Computed values

cubic Mn3Ga (Fm-3m) by PBEsol (remark: not the ground state) => magnetization M 0.71 Bohr magnetons per atom [observed: Mn3Ga (cubic D0_3, Fm-3m): saturation moment per atom 0.133 μB (film, 300 K, on V-buffered MgO, possible atomic disorder)]
half-Heusler IrMnSb, -1.2% uniaxial deformation along [001] by TPSS => magnetization M 1.02 Bohr magnetons per atom [observed: unstrained IrMnSb (C1_b half-Heusler, F-43m): saturation moment per atom 1.27 μB]
manganese disulphide (Fd-3m) by PBEsol => magnetization M 0.93 Bohr magnetons per atom
CaMn2SbBi (P3m1), -0.8% uniaxial deformation along [11-20] by LDA => magnetization M 0.00 Bohr magnetons per atom
Cu3Fe3SSe5 (P3m1), +3% biaxial strain in the (0001) plane, other dimensions held by rev-vdW-DF2 => magnetization M 0.66 Bohr magnetons per atom
Fe3Sn (Fm-3m) by WC => magnetization M 1.51 Bohr magnetons per atom [observed: Fe3Sn (P63/mmc): net moment 1.7 μB/atom (at 2 K, by SQUID magnetometry, on a single crystal)]
MnCoPt6 (P4/mmm), +4.5% shear strain between [001] and [100] by PBEsol => magnetization M 0.90 Bohr magnetons per atom
V6GaSi (Pm-3) by vdW-DF-cx => magnetization M 0.16 Bohr magnetons per atom
elemental iron (I4/mmm), +2% equibiaxial strain in (001), other strain components zero by vdW-DF-C09 => magnetization M 0.00 Bohr magnetons per atom [observed: Fe (bct, I4/mmm): saturation moment per atom 2.2 μB (40 K, 0.8 nm film on MgO(001), Au capped, polarised neutron reflection)]
CeTi2Ga2Sb (P4mm), at 2 GPa by LDA => magnetization M 0.12 Bohr magnetons per atom
CoAg (P63/mmc) by LAK => magnetization M 0.88 Bohr magnetons per atom
B2 iron monoaluminide, +0.8% (001) biaxial strain by r2SCAN => magnetization M 0.96 Bohr magnetons per atom
MnCo4Ni3 (P-4m2), +1.6% biaxial strain in the (100) plane by RPBE => magnetization M 1.40 Bohr magnetons per atom
Cr2CN (R-3m), magnetic ordering: ferromagnetic by r2SCAN => magnetization M 1.17 Bohr magnetons per atom
MnAuSb (P4/nmm), on the lattice of LiAuSb by PBEsol => magnetization M 1.26 Bohr magnetons per atom
Cu2Sb-type dimanganese antimonide by WC (remark: not the ground state) => magnetization M 2.25 Bohr magnetons per atom [observed: saturation moment per atom 0.624 μB]